W3MoSi2 (space group Fmm2), -2% uniaxial strain along [100] by GGA-PBEsol => cell volume per atom 14.2 A^3/atom
C6H3Cl3 (space group C2/c, no. 15) by r2SCAN+D3(BJ) => cell volume per atom 14.5 A^3/atom
WAs4 (space group C2/c) by rMS-RPBEl => cell volume per atom 19.8 A^3/atom
Mn2CoPt2Ni3 (space group Amm2, no. 38) by GGA-PBEsol => cell volume per atom 12.0 A^3/atom
S (space group Cmme) by r2SCAN+D3(BJ)+SOC => cell volume per atom 24.2 A^3/atom [observed: S (Fddd): volume 26.15 Å³/atom (293 K, diffraction)]
NbCu3 (space group I4/mmm) by MACE-MPA-0 (machine-learned potential) => cell volume per atom 13.6 A^3/atom
Mo2Re2S5TeSe2 (space group Pm), +1% uniaxial strain along [100] by HSE06+D3(BJ) => cell volume per atom 17.9 A^3/atom
VNb2TaSi4 (space group Pmmm, no. 47), at 12 GPa by r2SCAN meta-GGA => cell volume per atom 14.1 A^3/atom
Mg2AsP7 (space group P1) by PET-OMAD-S (machine-learned potential) => cell volume per atom 19.7 A^3/atom
zinc monoselenide (ZnSe) by GGA-PBEsol => cell volume per atom 22.4 A^3/atom [observed: volume 22.76 Å³/atom (diffraction)]
Cu2HgGeS2Te2 (space group C2) by GGA-PBEsol => cell volume per atom 23.5 A^3/atom
C7H4Cl2O (space group P2_1, no. 4), -1.5% biaxial strain in the (001) plane by r2SCAN+D3(BJ) => cell volume per atom 12.1 A^3/atom [observed: unstrained C7H4Cl2O (P21): volume 12.56 Å³/atom (120 K, diffraction)]
W3Si5C8 (space group P3m1, no. 156) by r2SCAN meta-GGA => cell volume per atom 11.3 A^3/atom
SnC (space group R3m) by PET-OMat-S+D3(BJ) (machine-learned potential) => cell volume per atom 16.0 A^3/atom
Ag2MnSiSSe3 (space group Cm) by r2SCAN meta-GGA => cell volume per atom 23.9 A^3/atom
Sr6Pt2Au (space group P-31m, no. 162), -2.4% biaxial strain in the (0001) plane by r2SCAN meta-GGA => cell volume per atom 38.0 A^3/atom